Computed values

According to HSE06 hybrid DFT, orthorhombic AuPd4In in No. 65 (remark: doubtful: it relaxed to a cell whose proportions differ from the given one's by over 8%) has an elastic Debye temperature of 228.0 K.

At the AM05 level, orthorhombic Ag10Au2In3Bi in No. 47 shows a computed band gap of 0.00 eV.

According to r2SCAN meta-GGA, Pt2ZnGe2 in P-3m1 (at 6 GPa) has a lattice constant a of 4.265 Å, a lattice constant c of 5.124 Å, a density of 12.36 g/cm³, a mean distance to the nearest neighbour of 2.513 Å, a shortest distance from Pt to its first shell of neighbours of 2.481 Å and a longest distance from Pt to its first shell of neighbours of 2.642 Å.

At the r2SCAN meta-GGA level, NiAs-type BaO in No. 194 (at the lattice parameters of RaO) shows a hole mass (harmonic mean over directions) of 0.934 m_e and a median energy of the optical transitions of 7.437 eV.

According to GGA-PBEsol, orthorhombic ordered Cd0.6Hg0.4S in No. 44 (+1.5% (001) biaxial strain) has an energy relative to the unstrained cell of 1.447 meV/atom and a mean in-plane stress, positive in tension of 0.660 GPa.

At the PBE+U level, BaLuCr2O6 in P1 shows a formation energy of -2.82 eV/atom.

At the evGW0@r2SCAN level, hexagonal InB2N3 in No. 176 shows a computed smallest direct gap of 3.398 eV.

According to DFT-LDA, C16H22Br6F2N2Sn in P-1 has a volume of 11.3 Å³/atom. In the lab, C16H22Br6F2N2Sn (P-1) shows a volume of 12.91 Å³/atom (296 K, diffraction).

According to DFT-LDA, Cs2RbAsF6 in Fm-3m (+2.4% biaxial strain in the (110) plane) has a computed band gap of 4.23 eV.

At the WC level, tetragonal Y4Ag3Zn in No. 123 (remark: doubtful: it includes the strain energy of another functional's geometry) shows a formation energy of -0.36 eV/atom.

At the r2SCAN meta-GGA level, rhombohedral Cd2HgZn2Te5 in No. 160 shows a computed band gap of 0.67 eV.

According to GGA-PBEsol, chalcopyrite ZnSiAs2 in I-42d (+3.6% uniaxial strain along [001], other dimensions held) has a hole mass (harmonic mean over directions) of 0.137 m_e, an energy relative to the unstrained cell of 9.321 meV/atom and a uniaxial stress, positive in tension of 3.922 GPa.